{"compound": "vysotskite (palladium sulfide)", "system": "Pd-site Sc (ScPd) (site 3 of 3), substitution level 1/16", "method": "DFT-HSE06", "calculated widest gap near the Fermi level [eV]": 0.904, "calculated gap between filled and empty levels [eV]": 0.000, "measured": "PdS (P42/m): band gap = 1.6 eV (approximate, n-type)"}
{"compound": "trigonal PbRu₂O₆", "space_group": "P3̄1m, No. 162", "system": "neutral Pb-on-Ru antisite (PbRu), supercell of 27 atoms", "method": "PBE0", "calculated widest gap near the Fermi level [eV]": 0.449, "calculated gap between filled and empty levels [eV]": 0.000}
{"compound": "orthorhombic BiSF", "space_group": "Pnma, No. 62", "method": "HSE06+D3(BJ)", "calculated widest gap near the Fermi level [eV]": 2.724, "calculated gap between filled and empty levels [eV]": 2.724}
{"compound": "triclinic CrGe₂F₆", "space_group": "P1̄, No. 2", "system": "neutral Cr vacancy (VCr), supercell of 36 atoms", "method": "BEEF-vdW", "remark": "doubtful", "calculated widest gap near the Fermi level [eV]": 1.043}
{"compound": "monoclinic CdAt₃", "space_group": "C2, No. 5", "system": "At-site I (IAt) (site 1 of 4), substitution level 1/24", "method": "DFT-PBEsol", "calculated widest gap near the Fermi level [eV]": 1.318, "calculated gap between filled and empty levels [eV]": 1.318}
{"compound": "monoclinic KN₂O₂SF₅", "space_group": "P2₁/m, No. 11", "system": "S-site Cl (ClS), substitution level 1/4", "method": "GW (G0W0 from HSE06)", "calculated widest gap near the Fermi level [eV]": 4.842, "calculated gap between filled and empty levels [eV]": 4.842}
{"compound": "H4FeO2Br2", "space_group": "C2/m", "method": "SCAN+rVV10", "remark": "doubtful", "calculated widest gap near the Fermi level [eV]": 1.085}
{"compound": "trigonal CdHgZnTe₃", "space_group": "P3m1, No. 156", "system": "neutral Te vacancy (VTe) (site 1 of 6), supercell of 36 atoms", "method": "DFT-r2SCAN", "calculated widest gap near the Fermi level [eV]": 0.344, "calculated gap between filled and empty levels [eV]": 0.344}
{"compound": "cubic cesium manganese chloride", "system": "neutral Cl-on-Mn antisite (ClMn), supercell of 30 atoms", "method": "r²SCAN+rVV10", "calculated widest gap near the Fermi level [eV]": 0.920, "calculated gap between filled and empty levels [eV]": 0.000}
{"compound": "hexagonal AuCoO₂", "space_group": "P6₃/mmc, No. 194", "system": "Co-site Ni (NiCo), substitution level 1/8", "method": "DFT-HSE06", "remark": "doubtful", "calculated widest gap near the Fermi level [eV]": 0.738}
{"compound": "triclinic BaAg₂SnS₃Se", "space_group": "P1, No. 1", "system": "Ag-site Mn (MnAg) (site 2 of 2), substitution level 1/8", "method": "DFT-HSE06", "calculated widest gap near the Fermi level [eV]": 0.499, "calculated gap between filled and empty levels [eV]": 0.377, "net spin moment of the cell [μB]": 4.002, "largest spin moment on one atom [μB]": 4.404}
{"compound": "chalcopyrite ZnGeP2", "space_group": "I-42d", "method": "sX-LDA", "calculated widest gap near the Fermi level [eV]": 1.536, "calculated gap between filled and empty levels [eV]": 1.536, "measured": "band gap = 2.0 eV (single crystal, absorption edge and electroreflectance)"}
{"compound": "scheelite-type lutetium orthovanadate", "space_group": "I4₁/a, No. 88", "system": "vanadium-site Bi (Bi_V), substitution level 1/4", "method": "DFT-HSE06", "calculated widest gap near the Fermi level [eV]": 3.734, "calculated gap between filled and empty levels [eV]": 3.734, "measured": "undoped LuVO4 (I41/amd): band gap = 3.8 eV (single crystal)"}
{"compound": "tetragonal copper aluminum ditelluride (CuAlTe₂)", "space_group": "I4̄2d, No. 122", "method": "DSH", "calculated widest gap near the Fermi level [eV]": 2.610, "calculated gap between filled and empty levels [eV]": 2.610, "measured": "band gap = 2.06 eV"}
{"compound": "rhombohedral Cd₅Zn₂S₆Se", "space_group": "R3m, No. 160", "system": "neutral Se self-interstitial (Seᵢ), supercell of 42 atoms", "method": "HISS", "calculated widest gap near the Fermi level [eV]": 1.611, "calculated gap between filled and empty levels [eV]": 1.611}
{"compound": "monoclinic PbBiO₂Cl", "space_group": "P2₁/m, No. 11", "system": "Bi-site As (AsBi), substitution level 1/8", "method": "DFT-PBEsol", "remark": "doubtful: it relaxed to a cell whose proportions differ from the given one's by over 8%", "calculated widest gap near the Fermi level [eV]": 1.867, "calculated gap between filled and empty levels [eV]": 1.867, "measured": "PbBiO2Cl (alloy, I4/mmm): band gap = 2.4 eV (absorption edge in diffuse reflectance at ambient pressure)"}
{"compound": "monoclinic MgZn₃Sn₂O₈", "space_group": "C2/m, No. 12", "system": "O-site F (FO) (next to 1 Mg, 2 Sn and 1 Zn), substitution level 1/16", "method": "DFT-HSE06", "calculated widest gap near the Fermi level [eV]": 2.456, "calculated gap between filled and empty levels [eV]": 0.000}
{"compound": "monoclinic YSc₄InN₆", "space_group": "Pm, No. 6", "method": "B3LYP", "calculated widest gap near the Fermi level [eV]": 2.029, "calculated gap between filled and empty levels [eV]": 2.029}
{"compound": "antiperovskite Sr3SnO", "space_group": "Pm-3m", "system": "Ca substituting for Sr, 1 in 24", "method": "PBE0", "calculated widest gap near the Fermi level [eV]": 0.722, "calculated gap between filled and empty levels [eV]": 0.722}
{"compound": "MoSTe", "system": "Mo-site Re (ReMo) (8-fold site) in a sheet, substitution level 1/12", "method": "DFT-r2SCAN", "calculated widest gap near the Fermi level [eV]": 0.899, "calculated gap between filled and empty levels [eV]": 0.000}
{"compound": "Ca3TeO6", "space_group": "P21/c", "system": "Pb substituting for Ca (6-fold site), 1 in 12", "method": "DFT-PBEsol", "calculated widest gap near the Fermi level [eV]": 2.694, "calculated gap between filled and empty levels [eV]": 2.694}
{"compound": "tetragonal Ge₃Si₅", "space_group": "I4̄2m, No. 121", "system": "Ge-site Sn (SnGe) (site 1 of 2), substitution level 1/24", "method": "DFT-PBEsol", "calculated widest gap near the Fermi level [eV]": 0.396, "calculated gap between filled and empty levels [eV]": 0.396}
{"compound": "rhombohedral MgZn₆Te₇", "space_group": "R3m, No. 160", "system": "neutral Zn vacancy (VZn) (site 6 of 6), supercell of 42 atoms", "method": "DFT-HSE06", "remark": "doubtful", "calculated widest gap near the Fermi level [eV]": 1.785}
{"compound": "rhombohedral LaScBi₂O₆", "space_group": "R3, No. 146", "system": "Bi-site Si (SiBi) (site 2 of 2), substitution level 1/6", "method": "DFT-HSE06", "remark": "doubtful: the cells may differ in a second way, such as a distortion that only some of them made, so their differences needn't come from the stated change", "calculated widest gap near the Fermi level [eV]": 1.710, "calculated gap between filled and empty levels [eV]": 0.000}